GW (G₀W₀@r2SCAN) run on orthorhombic GeSe, Fe_Ge center, on 1 of 16 sublattice sites finished: theoretical largest energy gap near the Fermi level = 1.323 eV, theoretical gap between the highest occupied and lowest unoccupied levels = 1.323 eV [observed: undoped GeSe (orthorhombic distorted rocksalt, Pnma): band gap 1.1 eV]
DFT-HSE06 run on Na3FeF6 (sodium iron fluoride) in P21/c, v_F (q = 0) center (site 1 of 3), supercell size: 40 atoms finished: theoretical largest energy gap near the Fermi level = 2.273 eV, theoretical gap between the highest occupied and lowest unoccupied levels = 0.068 eV, cell spin magnetic moment = 19 μ_B, largest local magnetic moment (spin contribution) = 4.268 μ_B
DFT-PBEsol run on 2H-SiC in P63mc, Ge substituting for Si, 1 in 24 finished: theoretical largest energy gap near the Fermi level = 2.128 eV, theoretical gap between the highest occupied and lowest unoccupied levels = 2.128 eV [observed: undoped SiC (2H, P63mc): band gap 3.2 eV]
DFT-r2SCAN run on Cu2MoO5 in C2/m, neutral O vacancy (4-fold site), 32-atom cell finished: theoretical largest energy gap near the Fermi level = 0.625 eV, theoretical gap between the highest occupied and lowest unoccupied levels = 0.162 eV
DD-PBE0 run on CuBC4N4 in P-43m finished: theoretical largest energy gap near the Fermi level = 6.199 eV, theoretical gap between the highest occupied and lowest unoccupied levels = 6.199 eV
ωB97X run on KIO2F2 in Pca21, Zr substituting for I, 1 in 4 (remark: doubtful: a hybrid seldom loses a moment, so this one has probably kept a false state from its start) finished: theoretical largest energy gap near the Fermi level = 5.160 eV, theoretical gap between the highest occupied and lowest unoccupied levels = 0.000 eV, cell spin magnetic moment = 0.000 μ_B, largest local magnetic moment (spin contribution) = 0.000 μ_B
HISS run on ZnPS3, ultrathin sheet finished: theoretical largest energy gap near the Fermi level = 4.789 eV, theoretical gap between the highest occupied and lowest unoccupied levels = 4.789 eV
r2SCANh run on SiO2 in P1, C_O center (site 3 of 8), on 1 of 32 sublattice sites (remark: doubtful) finished: theoretical largest energy gap near the Fermi level = 4.130 eV [observed: undoped SiO2 (amorphous, fused silica): band gap 8.9 eV]
DFT-HSE06 run on RaSrCdSb2 in Cmc21, As substituting for Sb (8-fold site), 1 in 12 finished: theoretical largest energy gap near the Fermi level = 1.001 eV, theoretical gap between the highest occupied and lowest unoccupied levels = 1.001 eV
MGGAC run on cubic Hf3N4 in I-43d, Mg_Hf center, on 1 of 24 sublattice sites finished: theoretical largest energy gap near the Fermi level = 1.731 eV, theoretical gap between the highest occupied and lowest unoccupied levels = 0.000 eV [observed: undoped Hf3N4 (I-43d): band gap 1.8 eV (at an unstated temperature, by x-ray absorption and emission)]
DFT-HSE06 run on Ba4P2S in I41/amd, v_Ba (q = 0) center, supercell size: 28 atoms finished: theoretical largest energy gap near the Fermi level = 0.835 eV, theoretical gap between the highest occupied and lowest unoccupied levels = 0.222 eV, cell spin magnetic moment = 2 μ_B
DFT (LDA) run on CsMg2Cd2As3 (cesium magnesium cadmium arsenide) in Pmmm, Hg_Cd center, on 1 of 8 sublattice sites finished: theoretical largest energy gap near the Fermi level = 0.468 eV, theoretical gap between the highest occupied and lowest unoccupied levels = 0.468 eV